First-principles data

rhombohedral ZrSi5C6 [R3], neutral V_Si (site 3 of 3), 24-atom cell, μi = μi(pure element) by PET-OMat-S (machine-learned potential) -> formation energy 7.4 eV
α-tin (001) surface, 14.9 Å film with H-terminated surfaces by LDA -> VBM depth below vacuum 4.7 eV
wurtzite ZnTe [P63mc], (11-20) surface, 8.6 Å film by GGA-PBEsol -> VBM depth below vacuum 5.4 eV; vs experimental value: ZnTe (phase not stated): ionisation energy 5.76 eV (photothreshold)
monoclinic YNbO4 (yttrium niobate) [P21], neutral V_O (site 1 of 4), 24-atom cell, μi = μi(pure element) by revPBE (remark: doubtful: it includes the strain energy of another functional's geometry) -> formation energy 5.1 eV
trigonal CrNiTe2 (11-20) surface [P-3m1], thickness t = 6.0 Å by PET-OMat-S (machine-learned potential) -> surface energy 0.5 J/m^2
rhombohedral Na2TaNbO6 [R-3], neutral V_Nb, 40-atom cell, μi = μi(pure element) by PET-OMat-S (machine-learned potential) -> formation energy 16.6 eV
cubic PtSnS (001) surface [P213], thickness t = 6.1 Å by GGA-PBEsol -> surface energy 0.6 J/m^2
Ge2SSe [P21/m], sheet, 3 layers by PBE0@PBE -> calculated energy band gap 2.1 eV; vs experimental value: bulk Ge2SSe (alloy, Pnma): band gap 1.38 eV (polarised absorption and photoreflectance)
tetragonal Y2ScInN4 (100) surface [I-4m2], thickness t = 12.0 Å by LDA (remark: doubtful: it includes the strain energy of another functional's geometry) -> surface energy 1.2 J/m^2
cubic MgLuLi2 (110) surface [Fm-3m], thickness t = 10.0 Å by WC -> density of states within about 0.2 eV of the Fermi energy 0.954 states/eV per atom
Pb2SeS, sheet by LDA (remark: doubtful) -> electron affinity 5.0 eV
cubic Cu2O (copper(I) oxide) [Pn-3m] by GGA-PBEsol -> unit cell dimension a 4.222 Å; vs experimental value: a = 4.27 Å (cuprite)
monoclinic NbSnS4 [C2/m], 2D sheet, 2 layers thick by PBE+D3(BJ) -> work function φ 5.7 eV
monoclinic SnBiSbTe4 [C2/m] by r²SCAN (remark: doubtful: it includes the strain energy of another functional's geometry) -> formation enthalpy -0.2 eV atom⁻¹
triclinic CdZn5Te6 [P1], S_Te (site 2 of 6), on 1 of 12 sublattice sites by PBE0@PBE -> calculated maximum gap around the Fermi energy 2.338 eV, calculated E_gap (HOMO-LUMO) 2.338 eV
monoclinic ZnWO4 (zinc tungstate) [P2/c] by GGA-PBEsol -> unit cell dimension a 4.665 Å, lattice parameter b 5.715 Å, c-axis lattice parameter 4.908 Å; vs experimental value: a = 4.68, b = 5.712, c = 4.933 Å (wolframite, powder x-ray diffraction, on the paper's own axes)
In3PAs2 [Pmm2], Ge substituting for P, 1 in 4 by r²SCAN -> substitutional energy 1.5 eV
PtSe2 (platinum diselenide), neutral V_Se in a sheet, supercell size: 36 atoms by HSE (remark: doubtful) -> VBM depth below vacuum 5.7 eV
monoclinic NbOI2 (niobium oxide diiodide) [C2] by PBE+D3(BJ) -> calculated smallest valence-to-conduction band gap at the same k-point 0.759 eV
monoclinic ordered Si2.5Ge1.5C [C2], Sn_Ge (site 1 of 2), on 1 of 9 sublattice sites by PET-MAD-S 1.6+D3(BJ) (machine-learned potential) -> substitutional energy 0.4 eV
Ti3MoN2 [Imm2], neutral Mo-on-Ti antisite (site 3 of 3), under -3% of biaxial strain in the (001) plane ({001} on the underlying tetragonal axes), 30-atom cell by GGA-PBE -> density of states within about 0.4 eV of the Fermi energy 0.679 states/eV per atom
HfZrNbN3 [P3m1], (11-20) surface, 7.9 Å film by r²SCAN -> work function φ 3.2 eV
monoclinic FeCrSi2 (001) surface [P21], thickness t = 13.5 Å by GGA-PBE -> density of states within about 0.2 eV of the Fermi energy 0.757 states/eV per atom, DOS spin polarization near EF -9.06 %, highest spin magnetic moment among all atomic sites 1.888 μ_B
orthorhombic PtGe2 (platinum digermanide) [Pnnm], (010) face, thickness t = 12.4 Å by LDA -> density of states within about 0.2 eV of the Fermi energy 0.442 states/eV per atom
wurtzite cadmium sulphide [P63mc], neutral V_Cd, supercell size: 36 atoms by GGA-PBEsol (remark: doubtful: the moment doesn't fit the electron count, so bands are partly filled on this k-mesh) -> total spin magnetic moment of the cell 1.111 μ_B, highest spin magnetic moment among all atomic sites 0.113 μ_B
cubic Ni2CuZn (110) surface [Fm-3m], thickness t = 6.0 Å by GGA-PBEsol (remark: doubtful) -> density of states within about 0.2 eV of the Fermi energy 0.685 states/eV per atom
Rh2P [Fm-3m] by PET-OMAD-S (machine-learned potential) -> volume per atom 14 A^3/atom; vs experimental value: volume 13.90 Å³/atom (diffraction)
1T-TiSe2 [P-3m1], sheet, 2 layers by LDA -> work function φ 5.6 eV
alpha-cristobalite-like CO2 [P41212], neutral Li interstitial, 24-atom cell, O-rich by GGA-PBEsol -> formation energy 1.3 eV
orthorhombic Y3ScIn2N6 [Pmmm], neutral N_i, 24-atom cell, μi = μi(pure element) by SCAN (remark: doubtful: it includes the strain energy of another functional's geometry) -> formation energy 1.4 eV
monoclinic WMo2AlN4 [Cm] by GGA-PBE -> minimum atomic pair distance r_min 1.858 Å
rhombohedral Al2O3 (aluminum oxide) [R3m], (11-20) face, thickness t = 10.6 Å by MACE-MPA-0 (machine-learned potential) -> surface energy 1.4 J/m^2; vs experimental value: Al2O3 (phase not stated): mean surface energy 0.9 J/m²